hexagonal La₃Th₂Ge₃ in P6₃/mcm was studied in DFT (r2SCAN), where its largest atom-resolved magnetic moment equals 0.26 μ_B, its magnetization equals 0.12 T, its abs((N_↑ − N_↓)/(N_↑ + N_↓)) at EF equals 31 % and its energy by which FM order is favored over the best competing order equals 23 meV per magnetic atom. Within r²SCAN+U, K3Mo4O12 in C2/m is found to have a largest atom-resolved magnetic moment of 1.67 μ_B, a magnetization of 0.00 T and an energy by which FM order is favored over the best competing order of -5 meV per magnetic atom. monoclinic CaCo₂Te₃O₈Cl₂ in P2₁/c was studied in r²SCAN+U+rVV10, where its largest atom-resolved magnetic moment equals 2.59 μ_B, its magnetization equals 0.00 T and its energy by which FM order is favored over the best competing order equals -3 meV per magnetic atom. Within DFT (r2SCAN), tetragonal Mn₂C in I4/m is found to have a largest atom-resolved magnetic moment of 2.93 μ_B, a magnetization of 1.81 T, an abs((N_↑ − N_↓)/(N_↑ + N_↓)) at EF of 6 % and an energy by which FM order is favored over the best competing order of 24 meV per magnetic atom. Within r²SCAN+U, monoclinic NaSr₇Cu₄(AsO₄)₇(SO₄) in Pm is found to have a largest atom-resolved magnetic moment of 0.71 μ_B, a magnetization of 0.00 T and an energy by which FM order is favored over the best competing order of -10.1 meV per magnetic atom. In experiments on CaFeO3 (Pnma), the ordered moment is 3.5 μB (for Fe, the larger of two Fe moments, in a spiral model, at 15 K, by neutron diffraction, on a powder). perovskite CaFeO₃ in Pnma was studied in r²SCAN+U, where its largest atom-resolved magnetic moment equals 3.65 μ_B, its magnetization equals 0.87 T, its abs((N_↑ − N_↓)/(N_↑ + N_↓)) at EF equals 100 % and its energy by which FM order is favored over the best competing order equals 14 meV per magnetic atom. Within DFT (r2SCAN), orthorhombic Co₂IrPt in Cmcm is found to have a largest atom-resolved magnetic moment of 2.17 μ_B, a magnetization of 1.20 T, an abs((N_↑ − N_↓)/(N_↑ + N_↓)) at EF of 17 % and an energy by which FM order is favored over the best competing order of 68 meV per magnetic atom. monoclinic Li₁₅CrO₈ in Cm was studied in DFT (r2SCAN), where its largest atom-resolved magnetic moment equals 3.48 μ_B, its magnetization equals 0.00 T and its energy by which FM order is favored over the best competing order equals -2 meV per magnetic atom. monoclinic Cu₁₅O₁₆ in C2/m was studied in DFT (r2SCAN), where its largest atom-resolved magnetic moment equals 0.58 μ_B, its magnetization equals 0.01 T and its abs((N_↑ − N_↓)/(N_↑ + N_↓)) at EF equals 34 %. Within DFT (r2SCAN), tetragonal RuSb₂O₆ in P4₂/mnm (remark: the magnetic order is undecided) is found to have a largest atom-resolved magnetic moment of 0.14 μ_B, a magnetization of 0.02 T and an abs((N_↑ − N_↓)/(N_↑ + N_↓)) at EF of 86 %. Within DFT (r2SCAN), hexagonal La₇Au₃ in P6₃mc (remark: the magnetic order is undecided) is found to have a largest atom-resolved magnetic moment of 0.08 μ_B, a magnetization of 0.02 T, an abs((N_↑ − N_↓)/(N_↑ + N_↓)) at EF of 9 % and an energy by which FM order is favored over the best competing order of 4 meV per magnetic atom. Within DFT (r2SCAN), rhombohedral La₄Ni₁₃ in R3̄m (remark: the magnetic order is undecided) is found to have a largest atom-resolved magnetic moment of 0.46 μ_B, a magnetization of 0.00 T, an abs((N_↑ − N_↓)/(N_↑ + N_↓)) at EF of 0.00 % and an energy by which FM order is favored over the best competing order of 0.0 meV per magnetic atom. Within DFT (r2SCAN), tetragonal Mn₄BBi₂ in I4/mcm is found to have a largest atom-resolved magnetic moment of 3.34 μ_B, a magnetization of 1.31 T, an abs((N_↑ − N_↓)/(N_↑ + N_↓)) at EF of 46 % and an energy by which FM order is favored over the best competing order of 32 meV per magnetic atom. LiRuTeO6 in P-31c was studied in DFT (r2SCAN), where its largest atom-resolved magnetic moment equals 1.50 μ_B, its magnetization equals 0.00 T and its energy by which FM order is favored over the best competing order equals -45 meV per magnetic atom. Within DFT (r2SCAN), orthorhombic Ca₂Zr₃Ge₄ in Pnma is found to have a largest atom-resolved magnetic moment of 0.38 μ_B, a magnetization of 0.00 T, an abs((N_↑ − N_↓)/(N_↑ + N_↓)) at EF of 0.00 % and an energy by which FM order is favored over the best competing order of -4.4 meV per magnetic atom. triclinic LiSr₅Ag₅Mn(AsO₄)₆ in P1 was studied in DFT (r2SCAN) (remark: the magnetic order is undecided), where its largest atom-resolved magnetic moment equals 4.19 μ_B, its magnetization equals 0.10 T and its energy by which FM order is favored over the best competing order equals 0.0 meV per magnetic atom.